Relaxed structures from a DFT study of Rh on Mo's site in MoS2 (R3m)

They can include metastable forms and reference structures, such as a clean host or a free molecule. Learned potentials proposed many of the starting structures, and made any amorphous part.

A periodic cell (Mo31RhS64, charge +1), relaxed in r2SCAN+rVV10:
96
Lattice="-12.7017 0 0 -6.3508 -11 0 -6.3508 -3.6667 12.3898" pbc="T T T"
S -15.898 -9.181 1.549
S -9.503 -9.182 1.549
S -11.221 -0.913 1.483
S -1.48 -0.913 1.483
S -12.701 -9.181 1.552
S -6.35 -9.031 1.585
S -14.299 -6.45 1.556
S -11.104 -6.45 1.556
S -7.943 -6.377 1.557
S -4.757 -6.377 1.556
S -12.702 -3.749 1.568
S -9.534 -3.67 1.57
S -3.168 -3.67 1.569
S -6.351 -3.646 1.552
S -7.958 -0.92 1.552
S -4.744 -0.921 1.552
S -19.052 -10.996 4.643
S -15.879 -11 4.638
S -12.701 -10.999 4.64
S -9.523 -11 4.638
S -17.464 -8.246 4.643
S -14.29 -8.247 4.642
S -11.113 -8.247 4.642
S -7.939 -8.246 4.643
S -15.877 -5.497 4.643
S -12.702 -5.499 4.643
S -9.527 -5.497 4.643
S -6.351 -5.498 4.641
S -14.289 -2.745 4.64
S -11.114 -2.746 4.64
S -7.938 -2.747 4.641
S -4.763 -2.747 4.641
Mo -19.052 -12.83 6.196
Mo -15.877 -12.832 6.194
Mo -12.701 -12.831 6.195
Mo -9.526 -12.832 6.195
Mo -17.464 -10.081 6.195
Mo -14.29 -10.082 6.193
Mo -11.112 -10.082 6.193
Mo -7.938 -10.081 6.195
Mo -15.877 -7.33 6.198
Mo -12.701 -7.331 6.196
Mo -9.527 -7.33 6.198
Mo -6.351 -7.331 6.196
Mo -14.289 -4.58 6.196
Mo -11.114 -4.58 6.196
Mo -7.938 -4.581 6.195
Mo -4.763 -4.581 6.195
S -15.876 -10.998 7.748
S -12.702 -10.996 7.748
S -9.527 -10.998 7.749
S -14.289 -8.249 7.749
S -11.114 -8.249 7.749
S -12.702 -5.496 7.75
S -6.351 -5.499 7.749
S -11.114 -2.747 7.75
S -7.939 -2.748 7.749
S -4.763 -2.748 7.749
S -19.052 -10.997 7.75
S -17.464 -8.249 7.75
S -7.939 -8.249 7.75
S -15.879 -5.494 7.754
S -9.524 -5.494 7.753
S -14.289 -2.747 7.75
S -22.247 -12.848 10.835
S -19.051 -12.847 10.834
S -15.856 -12.849 10.835
S -12.701 -12.7 10.797
S -20.649 -10.116 10.83
S -17.455 -10.116 10.831
S -14.295 -10.043 10.827
S -11.107 -10.043 10.827
S -19.053 -7.415 10.82
S -15.887 -7.336 10.817
S -12.702 -7.312 10.832
S -9.517 -7.336 10.817
S -14.309 -4.587 10.834
S -11.095 -4.587 10.833
S -17.571 -4.581 10.905
S -7.832 -4.581 10.905
Rh -12.701 -14.402 12.387
Mo -20.65 -11.94 12.387
Mo -17.452 -11.94 12.387
Mo -14.276 -11.864 12.385
Mo -11.127 -11.865 12.385
Mo -22.221 -9.162 12.387
Mo -19.052 -9.221 12.388
Mo -15.882 -9.163 12.387
Mo -12.701 -9.139 12.386
Mo -20.606 -6.523 12.388
Mo -17.5 -6.523 12.388
Mo -14.305 -6.415 12.387
Mo -11.1 -6.415 12.387
Mo -15.899 -3.687 12.387
Mo -12.701 -3.675 12.387
Mo -9.505 -3.688 12.387

A periodic cell (Mo31RhS64, charge -3), relaxed in r2SCAN+rVV10:
96
Lattice="-12.7017 0 0 -6.3508 -11 0 -6.3508 -3.6667 12.3898" pbc="T T T"
Mo -11.128 -8.254 0.022
Mo -12.714 -5.506 0.022
Mo -9.499 -5.482 0.006
Mo -3.189 -5.483 0.013
Mo -4.758 -2.745 0.04
Mo -6.346 -0.017 0.013
Mo -9.551 -10.986 0.114
Mo -14.293 -2.774 0.114
S -6.399 -9.176 1.432
S -11.148 -0.95 1.433
S -15.92 -9.189 1.496
S -12.73 -9.169 1.56
S -9.533 -9.131 1.587
S -14.308 -6.435 1.56
S -11.11 -6.411 1.564
S -7.932 -6.387 1.573
S -4.776 -6.411 1.554
S -12.676 -3.686 1.587
S -9.5 -3.671 1.573
S -6.358 -3.668 1.563
S -3.201 -3.693 1.609
S -7.942 -0.926 1.554
S -4.801 -0.922 1.609
S -1.713 -0.986 1.75
S -19.064 -11.006 4.623
S -15.892 -11.007 4.632
S -12.714 -11.005 4.635
S -9.539 -11.006 4.629
S -17.479 -8.258 4.632
S -14.302 -8.256 4.631
S -11.125 -8.254 4.631
S -7.946 -8.255 4.633
S -15.889 -5.506 4.635
S -12.712 -5.505 4.631
S -9.533 -5.502 4.63
S -6.359 -5.505 4.637
S -14.302 -2.756 4.629
S -11.123 -2.753 4.633
S -7.948 -2.753 4.637
S -4.774 -2.755 4.634
Mo -17.48 -10.091 6.189
Mo -14.303 -10.087 6.187
Mo -11.124 -10.087 6.188
Mo -7.947 -10.092 6.184
Mo -15.888 -7.341 6.187
Mo -12.712 -7.338 6.186
Mo -9.536 -7.333 6.186
Mo -6.361 -7.338 6.19
Mo -14.298 -4.589 6.188
Mo -11.12 -4.59 6.186
Mo -7.947 -4.588 6.19
Mo -4.773 -4.587 6.193
Mo -12.715 -1.835 6.184
Mo -9.536 -1.838 6.191
Mo -6.359 -1.839 6.193
Mo -3.185 -1.838 6.185
S -19.066 -11.007 7.745
S -15.89 -11.005 7.746
S -12.712 -11 7.741
S -9.537 -11.005 7.742
S -17.476 -8.257 7.746
S -14.299 -8.254 7.742
S -11.122 -8.251 7.741
S -7.951 -8.257 7.741
S -15.883 -5.508 7.741
S -12.708 -5.505 7.742
S -9.532 -5.502 7.748
S -14.3 -2.755 7.742
S -11.127 -2.756 7.742
S -4.772 -2.754 7.75
S -6.362 -5.504 7.751
S -7.949 -2.756 7.75
S -12.737 -12.662 10.731
S -17.336 -4.696 10.731
S -22.225 -12.829 10.817
S -19.053 -12.839 10.85
S -20.648 -10.076 10.849
S -14.3 -10.036 10.809
S -11.103 -10.008 10.807
S -15.843 -7.362 10.809
S -12.675 -7.315 10.844
S -14.22 -4.607 10.807
S -15.899 -12.866 10.88
S -17.47 -10.083 10.861
S -19.094 -7.331 10.88
S -9.495 -7.286 10.886
S -11.06 -4.575 10.886
S -7.767 -4.481 11.101
Rh -24.872 -14.358 12.161
Mo -11.148 -11.831 12.332
Mo -15.822 -3.735 12.332
Mo -20.654 -11.922 12.383
Mo -14.369 -11.827 12.375
Mo -12.7 -9.15 12.385
Mo -17.429 -6.527 12.375
Mo -14.276 -6.42 12.385

A periodic cell (Mo31RhS64, charge -2, atomic moments summing to 0.9 μB), relaxed in r2SCAN+rVV10:
96
Lattice="-12.7017 0 0 -6.3508 -11 0 -6.3508 -3.6667 12.3898" pbc="T T T"
Mo -11.114 -8.253 0.018
Mo -12.705 -5.504 0.018
Mo -9.509 -5.486 0.002
Mo -3.176 -5.485 0.006
Mo -4.761 -2.746 0.032
Mo -6.342 -0.004 0.006
Mo -9.538 -11.006 0.109
Mo -14.297 -2.769 0.109
S -11.137 -0.933 1.443
S -15.905 -9.178 1.493
S -6.367 -9.148 1.453
S -4.767 -6.402 1.547
S -7.939 -0.92 1.547
S -12.716 -9.165 1.558
S -9.512 -9.139 1.582
S -14.298 -6.43 1.558
S -11.105 -6.414 1.563
S -7.928 -6.385 1.562
S -12.673 -3.679 1.585
S -9.501 -3.667 1.564
S -6.358 -3.665 1.561
S -3.205 -3.696 1.601
S -4.804 -0.924 1.6
S -1.732 -1.003 1.747
S -19.058 -11.002 4.628
S -15.886 -11.004 4.632
S -12.707 -11.001 4.636
S -9.533 -11.001 4.633
S -17.473 -8.253 4.632
S -14.296 -8.252 4.633
S -7.94 -8.25 4.633
S -11.117 -8.25 4.633
S -15.882 -5.502 4.637
S -12.704 -5.501 4.633
S -9.528 -5.499 4.633
S -6.353 -5.501 4.637
S -14.295 -2.754 4.633
S -4.768 -2.752 4.638
S -11.116 -2.749 4.633
S -7.942 -2.75 4.637
Mo -17.471 -10.086 6.189
Mo -14.298 -10.084 6.188
Mo -11.119 -10.082 6.19
Mo -7.942 -10.085 6.186
Mo -15.883 -7.338 6.189
Mo -12.706 -7.334 6.188
Mo -9.528 -7.331 6.188
Mo -6.354 -7.335 6.191
Mo -14.291 -4.587 6.191
Mo -11.114 -4.584 6.188
Mo -7.942 -4.584 6.191
Mo -4.768 -4.586 6.194
Mo -12.706 -1.834 6.187
Mo -9.53 -1.834 6.191
Mo -6.357 -1.834 6.194
Mo -3.178 -1.834 6.188
S -19.059 -11.003 7.744
S -15.883 -11.002 7.748
S -12.707 -10.995 7.742
S -9.531 -11 7.744
S -17.471 -8.253 7.748
S -14.293 -8.251 7.743
S -7.944 -8.252 7.745
S -11.116 -8.246 7.744
S -15.877 -5.505 7.743
S -12.701 -5.501 7.744
S -9.526 -5.499 7.75
S -14.293 -2.752 7.744
S -11.119 -2.752 7.745
S -4.766 -2.751 7.748
S -6.358 -5.501 7.751
S -7.944 -2.754 7.751
S -12.714 -12.653 10.721
S -17.341 -4.673 10.734
S -22.212 -12.82 10.81
S -19.039 -12.833 10.841
S -20.636 -10.072 10.841
S -14.296 -10.039 10.814
S -11.096 -10.002 10.802
S -15.85 -7.354 10.813
S -12.677 -7.312 10.834
S -14.223 -4.6 10.805
S -15.876 -12.868 10.877
S -17.466 -10.086 10.853
S -19.085 -7.325 10.876
S -9.496 -7.289 10.878
S -11.063 -4.576 10.879
S -7.779 -4.495 11.091
Rh -24.899 -14.352 12.167
Mo -11.133 -11.827 12.328
Mo -15.824 -3.72 12.331
Mo -20.638 -11.915 12.378
Mo -14.332 -11.841 12.375
Mo -12.696 -9.143 12.379
Mo -17.433 -6.499 12.377
Mo -14.273 -6.416 12.38

A periodic cell (Mo31RhS64, atomic moments summing to 0.9 μB), relaxed in r2SCAN+rVV10:
96
Lattice="-12.7017 0 0 -6.3508 -11 0 -6.3508 -3.6667 12.3898" pbc="T T T"
Mo -12.7 -10.998 0
Mo -11.123 -8.242 0.019
Mo -7.971 -8.228 -0.001
Mo -15.879 -5.509 0.002
Mo -12.702 -5.474 0.016
Mo -9.528 -5.505 0
Mo -4.779 -2.763 0.027
Mo -9.575 -11.009 0.111
Mo -1.628 -2.716 0.104
S -6.381 -9.245 1.448
S -15.886 -9.183 1.501
S -4.772 -6.45 1.54
S -9.511 -3.667 1.543
S -11.079 -0.908 1.464
S -7.931 -0.926 1.541
S -12.717 -9.161 1.561
S -9.533 -9.142 1.595
S -14.288 -6.417 1.557
S -11.119 -6.4 1.569
S -7.935 -6.414 1.557
S -6.364 -3.69 1.562
S -3.217 -3.711 1.587
S -12.684 -3.627 1.579
S -4.833 -0.937 1.599
S -1.821 -1.028 1.775
S -19.048 -11.011 4.638
S -15.875 -11.011 4.64
S -12.699 -11.008 4.643
S -9.527 -11.007 4.641
S -17.464 -8.263 4.636
S -14.286 -8.261 4.639
S -11.109 -8.259 4.641
S -7.93 -8.259 4.637
S -15.872 -5.512 4.64
S -12.696 -5.509 4.638
S -9.518 -5.508 4.637
S -6.344 -5.51 4.64
S -14.286 -2.763 4.638
S -11.106 -2.756 4.638
S -7.934 -2.757 4.64
S -4.758 -2.759 4.641
Mo -20.635 -10.093 6.192
Mo -17.462 -10.094 6.195
Mo -14.288 -10.093 6.195
Mo -11.109 -10.091 6.198
Mo -19.047 -7.343 6.194
Mo -15.874 -7.347 6.192
Mo -12.696 -7.343 6.193
Mo -9.518 -7.341 6.192
Mo -17.459 -4.594 6.195
Mo -14.282 -4.594 6.194
Mo -11.106 -4.592 6.191
Mo -7.932 -4.592 6.193
Mo -15.872 -1.842 6.192
Mo -12.698 -1.845 6.192
Mo -9.521 -1.842 6.196
Mo -6.348 -1.843 6.196
S -19.05 -11.012 7.747
S -12.698 -11.008 7.749
S -9.52 -11.009 7.749
S -14.284 -8.259 7.747
S -11.106 -8.255 7.748
S -7.934 -8.259 7.748
S -15.867 -5.514 7.743
S -12.692 -5.509 7.746
S -9.518 -5.508 7.75
S -14.284 -2.76 7.748
S -11.11 -2.76 7.748
S -4.757 -2.759 7.748
S -15.875 -11.01 7.752
S -17.462 -8.26 7.75
S -6.348 -5.509 7.75
S -7.934 -2.761 7.751
S -17.291 -4.665 10.696
S -22.198 -12.818 10.799
S -19.037 -12.826 10.834
S -12.708 -12.77 10.764
S -20.627 -10.059 10.837
S -17.479 -10.076 10.846
S -14.3 -10.081 10.825
S -11.105 -10.06 10.814
S -15.858 -7.358 10.827
S -12.684 -7.343 10.829
S -14.212 -4.608 10.798
S -15.889 -12.865 10.878
S -19.088 -7.28 10.876
S -9.511 -7.308 10.88
S -11.086 -4.587 10.873
S -7.879 -4.52 11.021
Rh -25.016 -14.58 12.147
Mo -11.123 -11.906 12.338
Mo -15.81 -3.7 12.321
Mo -20.631 -11.908 12.375
Mo -12.702 -9.175 12.381
Mo -17.425 -6.4 12.372
Mo -14.269 -6.429 12.376

A periodic cell (Mo31RhS64, charge +2, atomic moments summing to 0.9 μB), relaxed in r2SCAN+rVV10:
96
Lattice="-12.7017 0 0 -6.3508 -11 0 -6.3508 -3.6667 12.3898" pbc="T T T"
S -11.17 -0.913 1.509
S -1.532 -0.913 1.509
S -15.888 -9.173 1.55
S -12.701 -9.171 1.555
S -9.515 -9.174 1.551
S -6.351 -9.092 1.563
S -14.291 -6.435 1.557
S -11.112 -6.435 1.558
S -7.942 -6.393 1.556
S -4.759 -6.392 1.555
S -12.702 -3.705 1.557
S -9.524 -3.671 1.565
S -6.351 -3.653 1.554
S -3.179 -3.67 1.565
S -7.947 -0.917 1.554
S -4.756 -0.917 1.555
S -19.053 -10.997 4.646
S -15.879 -11 4.642
S -12.702 -10.999 4.643
S -9.524 -11 4.642
S -17.465 -8.247 4.644
S -14.29 -8.248 4.645
S -11.113 -8.248 4.645
S -7.938 -8.247 4.644
S -15.877 -5.498 4.645
S -12.702 -5.498 4.645
S -9.526 -5.498 4.645
S -6.351 -5.499 4.643
S -14.29 -2.747 4.643
S -11.114 -2.746 4.643
S -7.939 -2.748 4.643
S -4.763 -2.748 4.643
Mo -19.052 -12.831 6.198
Mo -15.877 -12.832 6.196
Mo -12.702 -12.832 6.196
Mo -9.526 -12.832 6.197
Mo -17.465 -10.081 6.198
Mo -14.29 -10.083 6.197
Mo -11.113 -10.083 6.197
Mo -7.939 -10.081 6.198
Mo -15.877 -7.331 6.199
Mo -12.701 -7.332 6.198
Mo -9.526 -7.331 6.199
Mo -6.351 -7.332 6.197
Mo -14.29 -4.581 6.198
Mo -11.114 -4.581 6.198
Mo -7.938 -4.581 6.196
Mo -4.764 -4.581 6.196
S -6.351 -5.499 7.749
S -7.939 -2.748 7.749
S -4.763 -2.748 7.75
S -19.053 -10.998 7.751
S -15.877 -10.999 7.75
S -12.702 -10.999 7.752
S -9.526 -10.999 7.751
S -17.465 -8.249 7.752
S -14.29 -8.249 7.75
S -11.114 -8.249 7.751
S -7.938 -8.249 7.752
S -15.88 -5.496 7.754
S -12.702 -5.497 7.751
S -9.524 -5.496 7.754
S -14.29 -2.747 7.751
S -11.114 -2.747 7.751
S -22.237 -12.839 10.831
S -19.052 -12.838 10.83
S -15.867 -12.84 10.831
S -12.701 -12.757 10.817
S -20.642 -10.101 10.828
S -17.463 -10.102 10.827
S -14.293 -10.057 10.828
S -11.11 -10.057 10.829
S -19.053 -7.372 10.826
S -15.874 -7.339 10.82
S -12.702 -7.32 10.831
S -9.53 -7.338 10.82
S -14.296 -4.584 10.83
S -11.107 -4.584 10.83
S -17.518 -4.582 10.873
S -7.886 -4.582 10.874
Rh -12.701 -14.512 12.384
Mo -20.644 -11.927 12.386
Mo -17.459 -11.927 12.387
Mo -14.282 -11.881 12.385
Mo -11.122 -11.882 12.385
Mo -22.219 -9.166 12.387
Mo -19.052 -9.194 12.387
Mo -15.886 -9.167 12.387
Mo -12.702 -9.149 12.387
Mo -20.64 -6.479 12.386
Mo -17.465 -6.479 12.386
Mo -14.297 -6.414 12.387
Mo -11.108 -6.414 12.387
Mo -15.881 -3.679 12.385
Mo -12.702 -3.666 12.387
Mo -9.523 -3.679 12.385

A periodic cell (Mo31RhS64, charge -1), relaxed in r2SCAN+rVV10 with forces of up to 0.12 eV/Å left:
96
Lattice="-12.7017 0 0 -6.3508 -11 0 -6.3508 -3.6667 12.3898" pbc="T T T"
Mo -11.113 -8.259 0.016
Mo -12.711 -5.495 0.016
Mo -9.523 -5.493 0.002
Mo -4.771 -2.751 0.028
Mo -6.347 -0.002 -0.001
Mo -9.536 -11.025 0.112
Mo -14.313 -2.759 0.111
S -15.9 -9.175 1.495
S -6.345 -9.143 1.472
S -4.766 -6.407 1.543
S -11.124 -0.916 1.459
S -7.944 -0.916 1.542
S -12.716 -9.166 1.555
S -9.508 -9.147 1.588
S -14.298 -6.427 1.554
S -11.113 -6.417 1.562
S -7.931 -6.399 1.551
S -12.677 -3.669 1.59
S -9.513 -3.663 1.554
S -6.367 -3.669 1.563
S -3.216 -3.707 1.598
S -4.82 -0.929 1.595
S -1.77 -1.026 1.757
S -19.059 -11 4.628
S -15.885 -11.001 4.633
S -12.709 -11 4.631
S -9.536 -11.002 4.629
S -17.472 -8.251 4.634
S -14.299 -8.252 4.631
S -11.12 -8.251 4.626
S -7.939 -8.25 4.628
S -15.884 -5.502 4.632
S -12.708 -5.5 4.627
S -9.527 -5.497 4.617
S -6.351 -5.499 4.634
S -14.298 -2.753 4.63
S -4.769 -2.75 4.635
S -11.117 -2.746 4.629
S -7.941 -2.746 4.634
Mo -12.706 -12.831 6.19
Mo -17.475 -10.085 6.187
Mo -14.296 -10.084 6.186
Mo -11.121 -10.08 6.185
Mo -7.947 -10.082 6.182
Mo -15.884 -7.334 6.187
Mo -12.707 -7.334 6.182
Mo -9.533 -7.326 6.179
Mo -6.359 -7.332 6.188
Mo -14.294 -4.587 6.186
Mo -11.114 -4.587 6.179
Mo -7.947 -4.584 6.183
Mo -4.766 -4.583 6.19
Mo -12.708 -1.834 6.182
Mo -9.533 -1.835 6.188
Mo -3.179 -1.831 6.184
S -19.063 -11.002 7.739
S -15.884 -11.001 7.743
S -12.706 -10.992 7.74
S -9.533 -10.998 7.74
S -17.472 -8.251 7.743
S -14.292 -8.249 7.74
S -11.114 -8.244 7.737
S -7.949 -8.249 7.738
S -15.877 -5.503 7.741
S -12.7 -5.499 7.737
S -9.53 -5.499 7.747
S -6.361 -5.498 7.743
S -14.294 -2.752 7.739
S -11.121 -2.755 7.738
S -7.944 -2.754 7.743
S -4.767 -2.749 7.745
S -12.703 -12.662 10.715
S -17.346 -4.655 10.73
S -22.205 -12.816 10.804
S -19.035 -12.83 10.836
S -20.631 -10.068 10.836
S -14.298 -10.061 10.833
S -11.098 -10.009 10.802
S -15.867 -7.346 10.829
S -12.687 -7.318 10.83
S -14.23 -4.598 10.805
S -15.865 -12.872 10.878
S -17.47 -10.088 10.854
S -19.081 -7.312 10.874
S -9.502 -7.293 10.871
S -11.07 -4.579 10.876
S -7.797 -4.505 11.088
Rh -24.95 -14.375 12.167
Mo -11.127 -11.839 12.326
Mo -15.832 -3.708 12.329
Mo -20.637 -11.911 12.375
Mo -14.31 -11.877 12.385
Mo -9.53 -9.154 12.388
Mo -12.697 -9.142 12.379
Mo -17.45 -6.466 12.385
Mo -14.275 -6.415 12.38

A periodic cell (Mo15RhS32, charge -1), relaxed in r2SCAN+rVV10:
48
Lattice="6.3508 -3.6667 -6.1949 0 7.3333 -6.1949 6.3508 3.6667 6.1949" pbc="T T T"
S 6.31 3.656 -7.758
S 7.906 6.384 -7.772
Mo 4.776 -0.898 -6.206
Mo 6.336 1.819 -6.211
Mo 9.485 1.826 -6.21
Mo 4.72 4.576 -6.209
Mo 7.913 4.558 -6.211
Mo 6.33 7.297 -6.21
Mo 9.489 7.265 -6.21
S 1.408 6.484 -4.766
S 6.382 -1.791 -4.671
S 4.75 0.914 -4.65
S 6.315 3.655 -4.661
S 11.07 6.326 -4.671
S 7.921 0.929 -4.631
S 9.478 3.63 -4.634
S 3.147 3.66 -4.64
S 4.728 6.4 -4.643
S 7.907 6.382 -4.648
S 4.722 -0.93 -1.579
S 3.199 1.836 -1.57
S 6.358 1.806 -1.565
S 9.543 1.796 -1.559
S 7.941 4.547 -1.562
S 1.572 4.598 -1.595
S 4.749 4.561 -1.56
S 11.099 4.578 -1.571
S 3.124 7.294 -1.594
S 6.332 7.269 -1.57
S 9.493 7.328 -1.58
S 4.724 9.995 -1.552
S 0.033 1.872 -1.547
Mo 3.198 0.038 -0.009
Rh 12.429 0.128 -0.013
Mo 4.776 2.727 -0.01
Mo 7.95 2.711 -0.015
Mo 1.674 2.817 -0.016
Mo 6.349 5.456 -0.01
Mo 9.522 5.496 -0.014
Mo 4.719 8.101 -0.017
Mo 7.897 8.167 -0.01
S 3.197 1.837 1.549
S 6.362 1.802 1.539
S 9.538 1.794 1.535
S 7.946 4.544 1.538
S 4.748 4.56 1.539
S 6.328 7.27 1.546
S 7.762 2.818 4.75

A periodic cell (Mo15RhS32, charge +1), relaxed in r2SCAN+rVV10 with forces of up to 0.28 eV/Å left:
48
Lattice="6.3508 -3.6667 -6.1949 0 7.3333 -6.1949 6.3508 3.6667 6.1949" pbc="T T T"
S 6.352 3.662 -7.78
S 4.769 0.897 -7.719
S 7.933 0.898 -7.721
S 6.35 -1.859 -7.642
Mo 6.351 1.858 -6.188
Mo 4.769 4.583 -6.229
Mo 7.934 4.583 -6.228
Mo 3.187 7.312 -6.212
Mo 9.516 7.312 -6.207
Mo 4.793 -0.9 -6.108
Mo 7.91 -0.901 -6.113
S 1.547 6.447 -4.766
S 11.158 6.446 -4.763
S 3.164 3.684 -4.679
S 6.351 3.691 -4.654
S 9.54 3.683 -4.679
S 4.775 6.403 -4.659
S 7.926 6.402 -4.657
S 4.749 0.977 -4.627
S 7.953 0.974 -4.628
S 6.351 -1.53 -4.412
S 4.781 -0.911 -1.585
S 7.923 -0.911 -1.583
S 6.352 1.845 -1.561
S 4.757 4.558 -1.567
S 7.945 4.558 -1.566
S 3.149 7.303 -1.599
S 6.351 7.289 -1.614
S 9.554 7.303 -1.6
S 3.134 1.848 -1.527
S 9.569 1.846 -1.523
Rh 6.351 10.801 -0.26
Mo 4.752 8.237 -0.076
Mo 7.952 8.237 -0.077
Mo 6.351 0.01 -0.021
Mo 4.758 2.743 0.006
Mo 7.945 2.743 0.008
Mo 3.187 5.503 -0.012
Mo 6.351 5.485 -0.03
Mo 9.515 5.504 -0.012
S 6.352 7.345 1.491
S 3.17 1.813 1.575
S 6.351 1.825 1.557
S 9.532 1.814 1.579
S 4.774 4.582 1.55
S 7.928 4.583 1.551
S 4.682 2.704 4.543
S 8.021 2.703 4.541

A periodic cell (Mo31RhS64, charge +1), relaxed in r2SCAN+rVV10 with forces of up to 0.15 eV/Å left:
96
Lattice="-12.7017 0 0 -6.3508 -11 0 -6.3508 -3.6667 12.3898" pbc="T T T"
Mo -14.299 -8.253 0.011
Mo -11.107 -8.252 0.013
Mo -6.35 -5.472 0.019
Mo -7.904 -8.23 0.094
Mo -4.793 -8.226 0.089
S -11.15 -0.882 1.449
S -12.701 -3.647 1.507
S -9.539 -3.646 1.537
S -3.161 -3.646 1.54
S -1.55 -0.882 1.452
S -15.884 -9.183 1.585
S -12.703 -9.165 1.568
S -9.52 -9.181 1.586
S -14.284 -6.411 1.556
S -11.122 -6.412 1.558
S -7.957 -6.355 1.573
S -4.745 -6.356 1.574
S -6.351 -3.641 1.561
S -7.931 -0.922 1.55
S -4.771 -0.922 1.551
S -6.351 -8.87 1.797
S -19.051 -10.993 4.636
S -15.877 -10.999 4.633
S -12.701 -10.999 4.634
S -9.524 -10.999 4.633
S -17.459 -8.241 4.637
S -14.288 -8.245 4.635
S -11.114 -8.245 4.635
S -7.943 -8.241 4.638
S -15.874 -5.494 4.635
S -12.7 -5.493 4.634
S -9.527 -5.494 4.635
S -6.349 -5.496 4.635
S -14.288 -2.741 4.635
S -11.113 -2.741 4.635
S -7.938 -2.748 4.635
S -4.76 -2.748 4.635
Mo -19.052 -12.826 6.19
Mo -15.876 -12.828 6.19
Mo -9.527 -12.828 6.19
Mo -17.464 -10.077 6.187
Mo -14.289 -10.079 6.185
Mo -11.115 -10.079 6.184
Mo -7.939 -10.077 6.187
Mo -15.874 -7.327 6.191
Mo -12.702 -7.327 6.188
Mo -9.53 -7.326 6.192
Mo -6.351 -7.332 6.185
Mo -14.288 -4.577 6.188
Mo -11.115 -4.577 6.188
Mo -7.938 -4.58 6.189
Mo -4.763 -4.58 6.189
Mo -6.35 -1.83 6.185
S -19.052 -10.992 7.74
S -15.876 -10.994 7.74
S -12.701 -10.999 7.74
S -9.526 -10.994 7.74
S -17.463 -8.245 7.742
S -14.287 -8.248 7.742
S -11.115 -8.249 7.742
S -7.939 -8.245 7.742
S -15.873 -5.495 7.742
S -12.701 -5.495 7.742
S -9.529 -5.495 7.742
S -6.35 -5.498 7.742
S -14.288 -2.744 7.743
S -11.113 -2.743 7.743
S -7.936 -2.746 7.742
S -4.764 -2.746 7.742
S -17.383 -4.63 10.743
S -8.02 -4.63 10.743
S -19.051 -12.82 10.838
S -20.645 -10.103 10.829
S -17.46 -10.101 10.831
S -19.05 -7.364 10.791
S -15.847 -7.355 10.805
S -9.554 -7.355 10.804
S -12.701 -7.334 10.823
S -14.271 -4.578 10.825
S -11.129 -4.577 10.828
S -12.7 -12.857 10.947
S -22.268 -12.824 10.871
S -15.834 -12.821 10.875
S -14.281 -10.1 10.876
S -11.124 -10.098 10.87
Rh -19.054 -3.884 12.143
Mo -17.446 -6.429 12.328
Mo -7.957 -6.43 12.327
Mo -19.052 -14.649 12.385
Mo -22.216 -9.157 12.382
Mo -19.054 -9.171 12.373
Mo -15.89 -9.156 12.386
Mo -14.284 -6.413 12.377
Mo -11.119 -6.414 12.379
Mo -15.867 -3.684 12.387
Mo -9.534 -3.685 12.388

A periodic cell (Mo15RhS32, charge -3), relaxed in r2SCAN+rVV10:
48
Lattice="6.3508 -3.6667 -6.1949 0 7.3333 -6.1949 6.3508 3.6667 6.1949" pbc="T T T"
S 6.351 -1.801 -7.76
S 3.206 3.647 -7.762
S 9.491 3.646 -7.763
S 6.349 3.657 -7.768
S 1.684 6.408 -7.731
S 11.017 6.407 -7.73
Mo 3.192 1.831 -6.198
Mo 6.349 1.838 -6.203
Mo 9.507 1.832 -6.198
Mo 1.676 4.575 -6.191
Mo 4.786 4.572 -6.201
Mo 7.913 4.572 -6.201
Mo 11.022 4.574 -6.193
Mo 6.35 7.299 -6.197
S 6.351 -1.804 -4.636
S 4.771 0.913 -4.641
S 7.928 0.915 -4.641
S 3.214 3.643 -4.629
S 9.483 3.643 -4.629
S 6.349 3.656 -4.638
S 1.691 6.403 -4.643
S 4.81 6.391 -4.612
S 7.89 6.391 -4.611
S 11.011 6.4 -4.644
S 4.806 -0.938 -1.586
S 7.895 -0.939 -1.586
S 6.349 1.827 -1.554
S 1.581 4.577 -1.56
S 4.769 4.589 -1.554
S 7.93 4.589 -1.553
S 11.117 4.576 -1.56
S 3.177 1.839 -1.544
S 9.522 1.839 -1.545
S 6.349 7.353 -1.534
Mo 3.302 0.014 0.004
Mo 9.399 0.014 0.005
Mo 1.599 2.76 -0.001
Mo 4.764 2.757 0.001
Mo 7.935 2.756 0.001
Mo 11.101 2.76 -0.003
Mo 6.349 5.513 0.003
Rh 6.349 10.345 0.01
S 3.177 1.842 1.547
S 9.522 1.842 1.547
S 6.349 7.353 1.541
S 6.35 1.829 1.555
S 4.766 4.594 1.558
S 7.933 4.593 1.558
